formula	symmetry	case	method	remark	result	observed
Al$_5$As$_3$Se$_3$	Pm	neutral V$_{\mathrm{Se}}$ center (2-fold site), 33-atom simulation cell	rMS-RPBEl	-	theoretical largest eigenvalue gap in the neighborhood of the Fermi level 1.650 eV; theoretical HOMO-LUMO gap 1.650 eV	-
(111)-oriented RhCa$_2$ surface	Fm$\bar{3}$m	t$_{film}$ = 7.9 Å	optB86b-vdW	-	theoretical E$_{gap}$ 0.00 eV	-
MoWSnS$_6$	Cm	two-dimensional structure, 1L nanosheet	MACE-MPA-0+D3(BJ) (machine-learned potential)	-	ΔH$_f$ -0.55 eV per atom	-
(100)-oriented AlAuTa$_2$ surface	I4/mmm	t$_{film}$ = 5.8 Å	r2SCAN	-	WF 4.16 eV	-
SnGeSe2	P3m1	Li substituting for Ge (site 2 of 3), 1 in 9	HSE06	-	theoretical largest eigenvalue gap in the neighborhood of the Fermi level 0.380 eV; theoretical HOMO-LUMO gap 0.000 eV	-
(110)-oriented Al$_7$Ag$_3$ surface	C2/m	t$_{film}$ = 11.5 Å	r2SCAN	-	WF 4.09 eV	-
Ru$_4$SeCl$_9$Br$_2$	Pmm2	long dopant–dopant distance	r2SCAN+D3(BJ)-ATM	doubtful: it includes the strain energy of another functional's geometry	pairwise interaction energy ΔE$_{int}$ (positive = repulsive) 0.083 eV	-
SnSe$_2$	R$\bar{3}$m	two-dimensional structure, 1L nanosheet	LDA	-	theoretical minimum vertical band gap 1.096 eV	bulk SnSe2 (P-3m1): smallest direct gap 1.62 eV (optical measurement)
InFe$_2$Nb	Fm$\bar{3}$m	neutral In$_{\mathrm{Nb}}$ center, 32-atom simulation cell	PBEsol	-	mean outward NN displacement Δr around the defect 0.035 Å; greatest distance moved by any host atom 0.035 Å	-
Sr6Ca6SnSi5	P-6	-	PET-MAD-S 1.6 (machine-learned potential)	-	incompressibility 37 GPa	-
Sc$_2$Y$_2$O	P4/mmm	Zr$_{\mathrm{Sc}}$ center (12-fold site), 1/12 substitution	PBEsol	-	DOS within ~0.4 eV of E$_F$ 1.081 states/eV per atom	-
NiPt$_5$Ge$_3$	Amm2	-	PBEsol	-	elastic-constant Debye temperature T$_D$ 231.6 K	-